DFT results

| Compound | Space group | Method | Remark | Result | experimental value |
|---|---|---|---|---|---|
| Rb3Na2AuSb2 | R-3m, No. 166 | r2SCAN+rVV10 shifted to the HSE06 gap | - | real part of the refractive index at 589 nm with the electric field perpendicular to c 3.21; refractive index n in the crystallographic c direction at λ = 589 nm 4.65 | - |
| Ti4MoBi | C2/m, No. 12 | DFT (r2SCAN) | - | Ti 3d contribution to N(EF) in states per eV per Ti atom 0.55; Mo 4d contribution to N(EF) in states per eV per Mo atom 0.50; Bi 6s contribution to N(EF) in states per eV per Bi atom 0.019; Bi 6p contribution to N(EF) in states per eV per Bi atom 0.12 | - |
| Ba2MgGa2As4 | C2/m, No. 12 | r2SCAN+rVV10 | - | dNN(Ga–As) 2.40 Å; dNN(Mg–As) 2.76 Å; dNN(Ba–As) 3.34 Å | - |
| Eu5Sn3S12 | Pmc2_1, No. 26 | DFT (r2SCAN) | - | total DOS at the Fermi energy calculated with SOC 1.27 per eV per atom | - |
| Y2Ru3Sn5 | Ibam | DFT (r2SCAN) | - | mean Bader basin volume V_Bader of Y 16.8 Å³; mean Bader basin volume V_Bader of Ru 22.0 Å³; mean Bader basin volume V_Bader of Sn 22.8 Å³ | - |
| MnVSe4 | P2/m | r2SCAN+rVV10 | - | density of states at the Fermi energy 0.36 per eV per atom | - |
| Sr2Ni4Ga3Ge | P-4m2, No. 115 | DFT (r2SCAN) | - | number of electrons in occupied 3d states per Ni atom 8.9; occupied Ni 3d band centre relative to EF -1.77 eV; number of electrons in occupied 4s states per Ga atom 1.4; occupied Ga 4s band centre relative to EF -6.49 eV; number of electrons in occupied 4p states per Ga atom 2.5; occupied Ga 4p band centre relative to EF -2.57 eV | - |
| B2 YZn | Pm-3m | DFT (r2SCAN) | - | formation energy per atom -0.39 eV per atom | formation enthalpy = -89.79 kJ/mol (powder, 298 K, zinc vapour pressure by dew point) |
| Sc2NiCuGa4 | Amm2, No. 38 | DFT (r2SCAN) | - | ωp 3.38 eV; RMS Fermi velocity 5.23 ×10⁵ m/s; λ × ρ0 24.0 ×10⁻¹⁶ Ω m²; lowest plasma frequency ωp 2.46 eV; ωp,max 3.91 eV; ρ0λ along the best axis 17.7 ×10⁻¹⁶ Ω m² | - |
| C8H8Cl2O4S | P-1, No. 2 | hybrid DFT (HSE06) | - | theoretical band gap 4.33 eV | - |
| Sr4Zn2AlSi5 | P-6m2, No. 187 | DFT (r2SCAN) | - | mean Bader basin volume V_Bader of Sr 19.9 Å³; mean Bader basin volume V_Bader of Zn 21.1 Å³; mean Bader basin volume V_Bader of Al 14.5 Å³; mean Bader basin volume V_Bader of Si 30.2 Å³ | - |
| HgMnAl4Se8 | P-4, No. 81 | r2SCAN+rVV10 | - | DOS-weighted average of E − E_VBM over occupied Se 4p states -2.24 eV | - |
| brownmillerite-type Ca2MnGaO5 | Ima2, No. 46 | r2SCAN+U | - | Mn NQCC (absolute value) 9.34 MHz; highest NQR transition frequency for Mn 2.80 MHz; EFG Vzz (Ga) -7.72 ×10²¹ V/m²; (Vxx − Vyy)/Vzz at the Ga site 0.31; Ga NQCC (absolute value) 31.9 MHz; highest NQR transition frequency for Ga 16.2 MHz | - |
| C10H9CdNO8 | P-1 | r2SCAN+rVV10 | - | energy above hull (E_hull) 205 meV atom⁻¹; E_coh 5.00 eV per atom; density ρ 2.26 g/cm^3 | - |
| NiPd3Zn4 | I4/mmm, No. 139 | DFT (r2SCAN) | elastically unstable | C11 266 GPa; C12 76.9 GPa; C13 137 GPa; C33 225 GPa; C44 80.0 GPa; C66 -15.8 GPa | - |
| Y6ZnS5 | C2/m, No. 12 | DFT (r2SCAN) | - | formation energy per atom -1.96 eV per atom | - |